Simulation summary

1. NiAs-type CrSb in P63/mmc, (10-10) surface, 3.5 Å film: PBEsol (remark: doubtful: it includes the strain energy of another functional's geometry) surface energy 1.1 J/m2
2. Au2AgSn in P-6m2, no. 187, (11-20) surface plane, thickness t = 8.4 Å: PBEsol mean distance to the nearest neighbour 2.728 Å, distance between the film's outermost nuclei 7.350 Å, shortest distance between two atoms 2.700 Å
3. ZnI2 in P42/nmc, sheet, 1 layer: HSE06@PBE ionization energy 6.6 eV
4. Sb2Se2Te in R3m, no. 160, nanosheet, number of layers: 3: LAK (remark: doubtful) ionization energy 5.4 eV
5. TiHfCN in R3m, no. 160, (11-20) surface plane, thickness t = 7.9 Å: PBEsol density of states within about 0.2 eV of the Fermi level 0.284 states/eV per atom
6. BaPbHf2O6 in Pmm2, no. 25, neutral Hf vacancy, 30-site supercell: PBE (remark: doubtful: the moment doesn't fit the electron count, so bands are partly filled on this k-mesh) net spin moment of the cell 0.800 μB, largest spin moment on one atom 0.411 μB
7. Sn3GeO8 in Immm, no. 71, neutral O interstitial, 24-site supercell: r2SCAN calculated widest gap near the Fermi level 1.802 eV, calculated gap between filled and empty levels 1.802 eV
8. Bi2Ru2O7 in I41/amd, neutral H interstitial, 44-atom cell, from the pure elements: PBE (remark: doubtful: it includes the strain energy of another functional's geometry) formation energy 0.6 eV
9. TaW2Mo2N5 in P-6m2, no. 187: PBEsol density of states within about 0.4 eV of the Fermi level 0.493 states/eV per atom
10. CsCl, film with its surfaces parallel to the (110) planes, ~8 Å thick: PBE0@PBE calculated smallest direct gap 6.320 eV
11. Pb in Fm-3m, no. 225: PBEsol Drude plasma energy (mean over directions) 9.452 eV, resistivity times mean free path, ρλ (mean over directions) 8.016 10⁻¹⁶ Ω m²; vs experimental value: plasma energy 7.36 eV (from a Drude fit to permittivity)
12. Co2Pd in I4/mmm, no. 139, (110) surface plane, thickness t = 5.6 Å: PBE mean distance to the nearest neighbour 2.443 Å, distance between the film's outermost nuclei 3.984 Å, shortest distance between two atoms 2.325 Å